Simulation summary

MgCr₂O₅ [Cmcm, No. 63] by r2SCAN -> average volume per atom 12.4 Å3/atom
scheelite-type YVO₄, -1% uniaxial deformation along [001] by PBEsol -> average volume per atom 11.6 Å3/atom [experiment: unstrained YVO4 (I41/amd): volume = 13.28 Å³/atom (diffraction)]
TlHF2 [R-3m], +0.5% uniaxial strain along [0001] by vdW-DF3-opt2 -> average volume per atom 19.5 Å3/atom
SiSe₂ [I-42d, No. 122] by OFR2 -> average volume per atom 25.6 Å3/atom [experiment: SiSe2 (Ibam): volume = 28.25 Å³/atom (diffraction)]
ordered Ca₄NPTe₀.₅Se₀.₅ [Amm2, No. 38] by r2SCAN0 -> average volume per atom 23.4 Å3/atom
VNb₂CN₂ [I4/mmm, No. 139] by GAM -> average volume per atom 10.7 Å3/atom
SrLa₂ZrO₆ [R3, No. 146] by r2SCAN -> average volume per atom 16.0 Å3/atom
La₆Te₄SO [C2/m, No. 12] by r2SCAN+rVV10 -> average volume per atom 29.0 Å3/atom
ordered Ga₂SnTe₀.₅S₀.₅ [I-4, No. 82] by PET-MAD-S 1.6 (machine-learned potential) -> average volume per atom 27.6 Å3/atom
TiTaAl₂ [Pmmm, No. 47] by PET-OMAD-S (machine-learned potential) -> average volume per atom 16.0 Å3/atom
RbNaMgO₂ [C2/c, No. 15] by PBEsol -> average volume per atom 15.8 Å3/atom
Cu₂CdSiS₄ [Pc, No. 7] by r2SCAN+rVV10 -> average volume per atom 18.9 Å3/atom [experiment: Cu2CdSiS4 (Pmn21): volume = 19.24 Å³/atom (diffraction)]
Sc2HfCu [P4/mmm], +1% uniaxial strain along [001] by r2SCAN -> average volume per atom 20.2 Å3/atom
KSr₂O₆I [R-3, No. 148], (11-20) plane strained biaxially by +1.5% by LDA (remark: doubtful: the cells may differ in a second way, such as a distortion that only some of them made, so their differences needn't come from the stated change) -> average volume per atom 15.0 Å3/atom
Y₂LuGaO [P4/mmm, No. 123], P = 15 GPa by HSE06 -> average volume per atom 17.8 Å3/atom
RuNiCu₄ [P4/mmm, No. 123] by r2SCAN+rVV10 -> average volume per atom 11.5 Å3/atom
La₂Zr₂O₅Te₂ [I4/mmm, No. 139] by PBEsol -> average volume per atom 19.9 Å3/atom
Sr₂K₂NiO₂S₂ [I4/mmm, No. 139] by HISS -> average volume per atom 19.8 Å3/atom
YAgAs [P63/mmc] by LDA -> average volume per atom 19.8 Å3/atom
MgAl₂O₄ spinel [Fd-3m, No. 227], -1.5% uniaxial deformation along [111] by r2SCAN -> average volume per atom 9.3 Å3/atom [experiment: unstrained MgAl2O4 (Fd-3m): volume = 9.42 Å³/atom (diffraction)]
BaZrO3 [I4/mcm] by r2SCAN+D3(BJ)-ATM -> average volume per atom 14.8 Å3/atom [experiment: BaZrO3 (Pm-3m): volume = 14.73 Å³/atom (diffraction)]
Y₂PS [C2/m, No. 12] by PBEsol -> average volume per atom 21.2 Å3/atom
CaCu₂In [Pmma, No. 51] by r2SCAN -> average volume per atom 19.1 Å3/atom
rock-salt MgTe by PBEsol -> average volume per atom 25.7 Å3/atom [experiment: MgTe (P63mc): volume = 33.00 Å³/atom (diffraction)]